Simulation summary

Within HSE12s, InAu3 (space group Pmmn, orthorhombic) (+1.5% biaxial strain in the (001) plane) is found to have an average volume per atom of 19 Å3/atom. In the lab, unstrained InAu3 (Pmmn) shows a volume of 17.98 Å³/atom (diffraction). ordered Hg0.2Zn0.8Te (space group I-4m2, tetragonal) (at 4 GPa) was studied in HSE06 hybrid DFT, where its average volume per atom equals 28 Å3/atom. GaZn2Au6Hf3 (space group Immm, orthorhombic) was studied in MACE-MPA-0 (machine-learned potential), where its average volume per atom equals 18 Å3/atom. Within HISS, CaAu2Ge2 (space group I4/mmm) is found to have an average volume per atom of 20 Å3/atom. Experiment gives it a volume of 20.08 Å³/atom (diffraction). MgGe2 (space group R-3m, rhombohedral) was studied in PET-OMAD-S (machine-learned potential), where its average volume per atom equals 20 Å3/atom. Within r2SCAN meta-GGA, AlGaNP (space group P3m1, trigonal) is found to have an average volume per atom of 15 Å3/atom. HfNb2C3 (space group P-3m1) was studied in LAK, where its average volume per atom equals 12 Å3/atom. Within GGA-PBEsol, ordered In0.5Al0.5N (space group R3m, rhombohedral) is found to have an average volume per atom of 13 Å3/atom. Within GGA-PBEsol, Ir3PtCu4 (space group P4/mmm) is found to have an average volume per atom of 13 Å3/atom. Within DFT-LDA, SnPb3Se4 (space group C2/m, monoclinic) is found to have an average volume per atom of 27 Å3/atom. Within r2SCAN+SOC, Al2In3P3As2 (space group R3m, rhombohedral) (at 1.5 GPa) is found to have an average volume per atom of 24 Å3/atom. Within PET-MAD-S 1.6 (machine-learned potential), HfLi2P2 (space group P-3m1, trigonal) is found to have an average volume per atom of 17 Å3/atom.